Q: What does DFT (PBE) give for HfTa [Pm-3m]?
A: The calculated bandgap is 0.00 eV.

Task: estimate the rev-vdW-DF2 result for BaPbO2 [#28] (+2% uniaxial strain along [100]).
Answer: atomic volume 20.2 Å3/atom

Measurements on ScBO3 (R-3c) find a volume of 9.93 Å³/atom (diffraction).
Q: What does SevenNet-l3i5 (machine-learned potential) give for calcite-type ScBO3?
A: The atomic volume is 10.3 Å3/atom.

Q: What does DFT (PBE) give for LiTiS2 [#12] (on the lattice of LiCrS2)?
A: The mean density of states in a window of roughly ±0.4 eV centred on EF is 0.462 states/eV per atom.

Task: estimate the PET-OMat-S (machine-learned potential) result for CoNbSi2 [#47].
Answer: bulk modulus 175 GPa

Task: estimate the HSE06@PBE result for a two-dimensional crystal of HfZrO4 (+2% uniaxial strain in its plane, at right angles to a shortest lattice vector, other dimensions held).
Answer: calculated bandgap 6.44 eV

Q: What does r2SCAN meta-GGA give for Ti3TlN [Pm-3m]?
A: The longitudinal wave velocity of the polycrystalline aggregate is 4.760 km s⁻¹, the transverse sound velocity vt of the polycrystalline aggregate is 1.337 km s⁻¹ and the θD from elastic constants is 185.0 K.

Task: estimate the DFT (PBE) result for a two-dimensional crystal of RuPd4AlI2 (+2% biaxial strain in its plane).
Answer: mean density of states in a window of roughly ±0.2 eV centred on EF 0.944 states/eV per atom, strain energy 5.822 meV per atom and average in-plane stress σ2D (+ tensile, − compressive) 1.996 N/m